Computed values

[r2SCAN meta-GGA] C15 ZrZn2 (Fd-3m), Cd substituting for Zn, 1 in 16: substitution energy = 0.61 eV
[DFT-LDA] AlSb (Cmc21), neutral Sb interstitial, under +0.5% of biaxial strain in the (11-20) plane, 32-atom cell (remark: doubtful): net spin moment of the cell = 0.000 μB, largest spin moment on one atom = 0.000 μB
[HSE06@PBE] Sb2Ge3O9, atomically thin sheet: calculated widest gap near the Fermi level = 5.577 eV, calculated gap between filled and empty levels = 5.577 eV
[LAK] Cs2BrCl (R-3m), (11-20) surface, 10.0 Å film (remark: doubtful: it includes the strain energy of another functional's geometry): surface energy = 0.24 J/m2
[AM05] CaBi2O6 (Pmn21): calculated band gap = 0.58 eV
[r2SCAN meta-GGA] Th5Bi3 (P63/mcm), Sr atom occupying a Th lattice site (SrTh) (8-fold site), site fraction 1/20: lattice constant a = 9.555 Å, lattice constant c = 6.550 Å, mean distance from the doped site to its 8 nearest neighbours = 3.352 Å, change in volume per atom = 0.014 %
[DFT (PBE)] CsGaS2-mC16 (C2/c): lattice constant a = 7.732 Å, lattice constant b = 12.39 Å, lattice constant c = 6.007 Å; vs lab value: a = 10.622, b = 10.616, c = 16.17 Å (powder, X-ray diffraction, on the paper's own axes)
[DFT (PBEsol)] fluorite-type AuIn2(110) surface, 9.2-Å-thick slab: work function = 4.32 eV
[DFT (PBEsol)] Mo4S3Se5 (P3m1), Nb substituting for Mo (site 2 of 4), 1 in 12 (remark: doubtful: it includes the strain energy of another functional's geometry): substitution energy = -0.60 eV
[rev-vdW-DF2] MoReS3Se (Pm), atomically thin sheet, layer number N = 1 (remark: doubtful): work function = 4.39 eV
[DFT-LDA] Zr4Ti4N5 (P-4m2), C atom occupying a N lattice site (CN) (next to 2 Ti and 4 Zr), 10% C substitution: density of states within about 0.4 eV of the Fermi level = 0.596 states/eV per atom
[PBEsol+U] TiSiO4 (P21), N atom occupying an O lattice site (NO) (site 3 of 4), 4.17% N substitution: net spin moment of the cell = 1 μB, largest spin moment on one atom = 0.511 μB
[DFT (PBEsol)] Sc3B5P8 (Pm): volume = 14.3 Å³/atom
[DFT (PBE)] RuNiSi4 (P4/mmm), (101) surface, 6.4 Å film: work function = 5.00 eV
[MACE-MPA-0+D3(BJ) (machine-learned potential)] Si2GeO6 (C222): volume = 14.6 Å³/atom
[DFT (PBE)] MnGaGe(100) surface (P4/nmm), 5.9-Å-thick slab: work function = 4.53 eV
[DFT (PBEsol)] LaAgO2(11-20) surface (R-3m), 3.8-Å-thick slab: surface energy = 0.65 J/m2
[DFT (PBE)] Cd2HgSeTe2 (Imm2): lattice constant a = 4.605 Å, lattice constant b = 4.614 Å, lattice constant c = 19.36 Å, density = 6.133 g/cm³, mean distance to the nearest neighbour = 2.791 Å, shortest distance between two atoms = 2.718 Å
[DFT (PBEsol)] Heusler TiCo2Sn (Fm-3m), (110) surface, 8.5 Å film: work function = 4.34 eV
[DFT (PBE)] CsCl-type LiPb(110) surface, 7.4-Å-thick slab: density of states within about 0.2 eV of the Fermi level = 0.428 states/eV per atom
[r2SCAN meta-GGA] WSeTe (P63mc), atomically thin sheet, 3 monolayers: calculated smallest direct gap = 0.215 eV
[r2SCAN meta-GGA] SrSnO3 (R-3), Al atom occupying a Sn lattice site (AlSn), site fraction 1/6: lattice constant a = 5.576 Å, lattice constant c = 16.10 Å, mean distance from the doped site to its 6 nearest neighbours = 1.965 Å, change in volume per atom = -2.360 %
[PET-OMat-S (machine-learned potential)] In2NbVO6 (R-3) (remark: doubtful: it relaxed to a cell whose proportions differ from the given one's by over 8%): volume = 12.9 Å³/atom
[r2SCAN meta-GGA] Y2ScInF12 (I-42m): mean electron mass = 0.92 m_e
[DFT (PBEsol)] ordered Sr0.5Ca0.5MoO4 (I-4): mean electron mass = 2.46 m_e
[DFT (PBE)] ordered Sn0.25Si0.75 (I-42d): calculated band gap = 0.00 eV
[PBE+D3(BJ)] ordered Sn0.5Ge0.5Se2 (C2/m), atomically thin sheet, layer number N = 1: electron affinity = 5.48 eV
[DFT (PBEsol)] C40 TaGe2(0001) surface, 9.0-Å-thick slab: mean distance to the nearest neighbour = 2.607 Å, distance between the film's outermost nuclei = 7.102 Å, shortest distance between two atoms = 2.557 Å
[PBE+D3(BJ)] H2CdO2 (P-3m1), sheet, 2 layers: cleavage energy = 0.54 J/m2
[DFT (PBEsol)] ordered In0.5Ga0.5As(11-20) surface (P3m1), 8.3-Å-thick slab: surface energy = 0.48 J/m2
[DFT (PBEsol)] Ba2SrHg3 (P-3m1) (remark: doubtful): density = 8.116 g/cm³
[SCAN] Hf2ZrTiN4Br4 (Fmm2), sheet, 1 layer (remark: doubtful): ionization energy = 6.66 eV